Q: What does HSE06 give for anti-ReO3 Cu3N (biaxially strained by +2.4% in the (110) plane, cell otherwise fixed)?
A: The computed electronic band gap is 1.09 eV.
In experiments on unstrained Cu3N (Pm-3m), the band gap is 1.75 eV.

Q: What does LDA give for GaAlPBi (P-4m2, tetragonal) (constrained to the GaAlPSb lattice)?
A: The computed electronic band gap is 0.00 eV.

Q: What does PBEsol give for In2Ga3N5 (I-4m2, tetragonal)?
A: The computed electronic band gap is 0.46 eV.
As measured, In2Ga3N5 (alloy, P63mc) has a band gap of 2.05 eV (film, optical transmission).

Q: What does revM11 give for Cd4SSe3 (Cm, monoclinic)?
A: The computed electronic band gap is 6.00 eV.

Task: estimate the DD-r2SCANH result for Cs2Ag3H5 (C2/m) (on the lattice of Cs2Na3H5).
Answer: computed electronic band gap 2.31 eV

Q: What does HSE06 give for HfMoGe (Pnma) (+3% biaxial strain in the (100) plane)?
A: The computed electronic band gap is 0.00 eV.

Task: estimate the HSE06+D3(BJ) result for WTiS2Se2 (P3m1, trigonal).
Answer: computed electronic band gap 0.00 eV

Q: What does r2SCAN+SOC give for MgCu2SbS4 (I-42m, tetragonal)?
A: The computed electronic band gap is 0.00 eV.

Q: What does r2SCAN give for LaAuGa6 (P4/mmm) (at 20 GPa)?
A: The computed electronic band gap is 0.00 eV.

Task: estimate the HSEsol result for WNbMo4 (P-3m1, trigonal).
Answer: computed electronic band gap 0.00 eV

Q: What does r2SCAN+D4 give for ZnCdInPN4 (Pc, monoclinic)?
A: The computed electronic band gap is 1.11 eV.

Q: What does revM11 give for 1T-SnSe2 (P-3m1, trigonal) (uniaxial strain ∥ [11-20]: +1.5%)?
A: The computed electronic band gap is 5.16 eV.
As measured, unstrained SnSe2 (P-3m1) has an optical gap of 1.21 eV (300 K, piezoreflectance).